1. PtZn2Ga (space group P4/mmm, no. 123): HISS compression modulus 127 GPa
2. NiSn4 (space group I4/mmm), +1.2% biaxial strain in the (001) plane: GGA-PBEsol lowest Γ-point phonon frequency excluding acoustic modes (imaginary reported as negative) 22.91 cm^-1
3. HfWSe4 (space group C2/m, no. 12): HSE theoretical band gap 0.00 eV
4. Gd3CuO6 (space group P-1, no. 2): GGA-PBEsol lowest Γ-point phonon frequency excluding acoustic modes (imaginary reported as negative) 69.63 cm^-1
5. IrRuO4 (space group Cmmm, no. 65), SL with (m, n) = (1, 1): r²SCAN density 9.417 g/cm^3, avg. NN distance rNN 1.948 Å, lattice parameter along the a axis 6.336 Å, lattice parameter b 6.340 Å, lattice parameter c 3.137 Å, average nearest-neighbor distance around Ru (CN = 6) 1.971 Å
6. Pd3Sn2S2 (space group R-3m): SG4 atomic volume 18.6 A^3/atom
7. ZrPdIn2 (space group P4/mmm): rev-vdW-DF2 (remark: without LO-TO splitting) top zone-centre optical mode 176 cm^-1
8. β-NaFeO2-type ZnGeN2: PET-MAD-S 1.6 (machine-learned potential) atomic volume 11.3 A^3/atom [measured: volume 11.40 Å³/atom (diffraction)]
9. ordered Rb2S0.5Se0.5 (space group P4/mmm, no. 123): MS-B86bl heat of formation -1.05 eV per atom
10. ordered Sc2P0.5As0.5Bi (space group P2/m, no. 10), applied [010]–[001] shear of +3.6%: HSE density of states within about 0.2 eV of the Fermi energy 0.154 states/eV per atom, strain energy 4.509 meV atom⁻¹, shearing stress 1.752 GPa
11. Sn2SO2 (space group Cm, no. 8): HSE theoretical band gap 2.04 eV
12. Na2MnSnS4 (space group I-4, no. 82): DFT-LDA largest on-site spin moment 3.930 μB
13. ordered Cd0.8Zn0.2S0.8Te0.2 (space group I-4m2, no. 119): r²SCAN hole effective mass (harmonic mean over directions) 0.553 m_e
14. CdZn2STe2 (space group I-4m2), +3% uniaxial strain along [001]: Stillinger-Weber (force field) (remark: without LO-TO splitting) top zone-centre optical mode 407 cm^-1
15. Zr2N2O (space group I4/mmm): SevenNet-l3i5 (machine-learned potential) (remark: without LO-TO splitting) top zone-centre optical mode 727 cm^-1
16. ordered GaP0.4As0.4Sb0.2 (space group R3m, no. 160): GFN1-xTB (tight binding) (remark: without LO-TO splitting) top zone-centre optical mode 334 cm^-1
17. lonsdaleite Si: SCC-DFTB (tight binding) atomic volume 20.4 A^3/atom [measured: Si (Fd-3m): volume 20.02 Å³/atom (300 K, diffraction)]
18. Pb6SSeTe4 (space group P3m1): rVV10 (remark: doubtful) average electron effective mass 0.13 m_e
19. Cd2Zr3O8 (space group C2/m, no. 12): HSE heat of formation -2.74 eV per atom
20. Sc2NO (space group C2/m, no. 12): GGA-PBEsol density of states within about 0.4 eV of the Fermi energy 0.270 states/eV per atom
21. GdNiO3 (space group R-3c, no. 167): PET-OMat-S (machine-learned potential) lowest Γ-point phonon frequency excluding acoustic modes (imaginary reported as negative) 26.23 cm^-1
22. V4ZnAlC2 (space group P-6m2, no. 187), keeping the V4AuAlC2 lattice: HSE density of states within about 0.2 eV of the Fermi energy 0.443 states/eV per atom
23. Lu4Te3SeS3 (space group C2): AK13 (remark: doubtful) average electron effective mass 0.54 m_e
24. LuScZnIn (space group I4/mmm), -3% biaxial strain in the (110) plane: PET-MAD-S 1.6 (machine-learned potential) lowest Γ-point phonon frequency excluding acoustic modes (imaginary reported as negative) 62.23 cm^-1
25. MnNi7 (space group Fm-3m, no. 225), (001) plane strained biaxially by -2.25%, remaining dimensions unchanged: r²SCAN avg. NN distance rNN 2.428 Å, shortest center-to-vertex distance in the Mn coordination polyhedron 2.428 Å, distance from Mn to its farthest first-shell neighbor 2.456 Å
26. NaTlS2 (space group P-6m2, no. 187): SCAN theoretical band gap 0.45 eV
27. ordered Cs0.5K0.5HS (space group Pm, no. 6), under biaxial strain of -1% in the (100) plane: r²SCAN lowest Γ-point phonon frequency excluding acoustic modes (imaginary reported as negative) 26.78 cm^-1, mean electronic dielectric constant ε∞ 2.701, polarization-averaged long-wavelength refractive index 1.643
28. InGaAlAs3 (space group P3m1, no. 156): N12 (remark: doubtful: the gap is so narrow that the bands may be inverted) hole effective mass (harmonic mean over directions) 0.076 m_e
29. CoCu2In (space group P4/mmm, no. 123): HSEsol theoretical band gap 0.00 eV
30. AuF2 (space group Cmce), +2% uniaxial strain along [001], other dimensions held: HSE06+D3(BJ) theoretical band gap 0.00 eV
31. MgPd2Ga (space group Cmcm, no. 63): SG4 heat of formation -0.71 eV per atom
32. CsCuSi2 (space group P4_2/mmc, no. 131): HSE heat of formation 0.52 eV per atom